Q: What does MACE-MPA-0 (machine-learned potential) give for AgCuInTe3 (Cm, no. 8)?
A: The volume per atom is 31.8 Å^3/atom.

Task: estimate the r²SCAN result for MgIn2SnAs4 (Aem2).
Answer: volume per atom 28.0 Å^3/atom

Q: What does PET-OMat-S (machine-learned potential) give for ordered Hf0.5Ti0.5O2 (Cmmm, no. 65)?
A: The volume per atom is 11.7 Å^3/atom.

Q: What does OFR2 give for Pd7Ge (Fm-3m, no. 225)?
A: The volume per atom is 14.6 Å^3/atom.

Q: What does r²SCAN give for wadsleyite (dimagnesium silicate) (Imma, no. 74) (at 5 GPa)?
A: The volume per atom is 9.3 Å^3/atom.
Measurements on Mg2SiO4 (Imma) at ambient pressure find a volume of 9.61 Å³/atom (diffraction).

Q: What does GGA-PBEsol give for TiSn3S6Se2 (C2, no. 5)?
A: The volume per atom is 23.1 Å^3/atom.

Q: What does MACE-MPA-0 (machine-learned potential) give for Co2NiCu2Al5 (Cm, no. 8)?
A: The volume per atom is 13.3 Å^3/atom.

Q: What does r2SCAN+D4 give for CH3F2NOS (P-1, no. 2) (at 1 GPa)?
A: The volume per atom is 10.3 Å^3/atom.

Task: estimate the GGA-PBEsol result for Mg4Hg3S6Se (R3m, no. 160).
Answer: volume per atom 24.3 Å^3/atom

Q: What does PET-MAD-S 1.6 (machine-learned potential) give for potassium astatide (Fm-3m, no. 225)?
A: The volume per atom is 50.0 Å^3/atom.

Task: estimate the GGA-PBEsol result for BaNbSb2 (R-3m, no. 166).
Answer: volume per atom 28.7 Å^3/atom

Task: estimate the GGA-PBEsol result for Cs2NaInF6 double perovskite.
Answer: volume per atom 17.5 Å^3/atom
Experiment gives it a volume of 17.65 Å³/atom (diffraction).

Task: estimate the r²SCAN result for ordered HfSi0.5Ge0.5 (Fm-3m, no. 225) (at 12 GPa).
Answer: volume per atom 16.6 Å^3/atom

Task: estimate the GGA-PBEsol result for BaSrCo4P8 (P4/mmm, no. 123) (+1% biaxial strain in the (001) plane).
Answer: volume per atom 16.9 Å^3/atom

Task: estimate the r2SCAN+D3(BJ) result for WHf2S4Se2 (P3m1, no. 156).
Answer: volume per atom 22.1 Å^3/atom

Q: What does GGA-PBEsol give for Mn4PdPtNi4 (P4/m, no. 83)?
A: The volume per atom is 12.4 Å^3/atom.